First-principles data

cubic silver oxide (Pn-3m, #224); DFT-LDA; volume per atom: 17.0 Å^3/atom; vs expt.: volume 17.98 Å³/atom (diffraction)
monoclinic SnGeSi<sub>2</sub>O<sub>8</sub> (C2, #5); MACE-MPA-0 (machine-learned potential); volume per atom: 16.8 Å^3/atom
tetragonal strontium zirconate (I4/mcm, #140); PET-OMat-S (machine-learned potential); volume per atom: 14.2 Å^3/atom; vs expt.: SrZrO3 (Pnma): volume 13.79 Å³/atom (diffraction)
Pt9Ga2Sn (P-3m1); PET-OMat-S (machine-learned potential); volume per atom: 15.8 Å^3/atom
rhombohedral YAlN<sub>2</sub> (R-3m, #166); PET-MAD-S 1.6+D3(BJ) (machine-learned potential); volume per atom: 11.2 Å^3/atom
TaTi3C4 (C2/m); GGA-PBEsol; volume per atom: 10.2 Å^3/atom
monoclinic FeNi<sub>2</sub>C (Cc, #9); PET-OMat-S (machine-learned potential); volume per atom: 9.9 Å^3/atom
orthorhombic Fe<sub>2</sub>PtNi (Pmmm, #47); GGA-PBEsol; volume per atom: 12.2 Å^3/atom
tetragonal AuSbS<sub>2</sub> (P4mm, #99); PBE+D3(BJ); volume per atom: 21.5 Å^3/atom
cubic Mg<sub>3</sub>Sb<sub>2</sub>P<sub>4</sub> (P-43m, #215); r2SCAN meta-GGA; volume per atom: 25.6 Å^3/atom
cubic Al<sub>3</sub>Ag (Pm-3m, #221); PET-OMAD-S (machine-learned potential); volume per atom: 16.3 Å^3/atom
orthorhombic CsYHgS<sub>3</sub> (Cmcm, #63); MACE-MPA-0 (machine-learned potential); volume per atom: 30.1 Å^3/atom
tetragonal Na<sub>2</sub>BrCl (P4/mmm, #123); PET-OMAD-S (machine-learned potential); volume per atom: 24.2 Å^3/atom
Ta2MoCN2 (Amm2); PET-OMat-S (machine-learned potential); volume per atom: 11.4 Å^3/atom
cubic cadmium oxide (Fm-3m, #225); r2SCAN meta-GGA; volume per atom: 13.0 Å^3/atom; vs expt.: volume 12.94 Å³/atom (diffraction)
ilmenite-type ZnSnO3 (R-3); SevenNet-l3i5+D3(BJ) (machine-learned potential); volume per atom: 11.7 Å^3/atom
trigonal SrZn<sub>2</sub>Sb<sub>2</sub> (P-3m1, #164); PW91; volume per atom: 28.1 Å^3/atom; vs expt.: volume 27.06 Å³/atom (diffraction)
rhombohedral In<sub>3</sub>Al<sub>2</sub>As<sub>4</sub>Sb (R3m, #160); GGA-PBE; volume per atom: 28.4 Å^3/atom
monoclinic In<sub>3</sub>GaTe<sub>4</sub> (Pm, #6); PET-MAD-S 1.6+D3(BJ) (machine-learned potential); volume per atom: 33.9 Å^3/atom
FeCo3 (Pmmm); EAM (force field); volume per atom: 11.2 Å^3/atom
monoclinic Ga<sub>2</sub>In<sub>2</sub>AsSb<sub>3</sub> (Cm, #8); GGA-PBEsol; volume per atom: 30.0 Å^3/atom
monoclinic Cd<sub>2</sub>Hg<sub>3</sub>ZnSe<sub>3</sub>Te<sub>3</sub> (Cm, #8); Stillinger-Weber (force field); volume per atom: 29.8 Å^3/atom
monoclinic BaSrHfZrO<sub>6</sub> (Cm, #8); SevenNet-l3i5 (machine-learned potential); volume per atom: 14.6 Å^3/atom
rhombohedral Ba<sub>3</sub>SrSi<sub>8</sub> (R32, #155); r²SCAN+rVV10; volume per atom: 24.7 Å^3/atom